DFT results

BiCa4Br5 (space group No. 10)
functional: r2SCAN+rVV10
total magnetic moment per atom: 0.00 μB per atom

CaI2 (space group Pbcn)
functional: r2SCAN+rVV10
density ρ: 4.02 g/cm³
cohesion energy: 3.52 eV atom⁻¹
experimental value: CaI2 (P-3m1): density = 3.96 g/cm³ (288 to 298 K), cohesive energy = 224.7 kcal/mol, or 3.248 eV per atom

BiGeAsO6 (space group No. 149)
functional: r2SCAN
electron effective mass m*: 0.45 m_0

spinel cadmium aluminate
functional: r2SCAN
total magnetic moment per atom: 0.00 μB per atom

disilicon dinitride oxide (space group No. 36)
functional: r2SCAN
density ρ: 2.80 g/cm³
energy relative to competing phases: -26 meV per atom
cohesion energy: 6.18 eV atom⁻¹
experimental value: density = 2.8 g/cm³ (theoretical (fully dense) density)

Nb2S4IBr3 (space group No. 8)
functional: r2SCAN+rVV10
cell volume per atom: 24.5 Å³/atom

MgNaAs (space group No. 129)
functional: r2SCAN+rVV10
cell volume per atom: 22.6 Å³/atom
experimental value: volume = 23.18 Å³/atom (diffraction)

ilmenite silver antimonate (space group No. 148)
functional: r2SCAN, of the electrons alone
refractive index n: 2.101
Δn: 0.042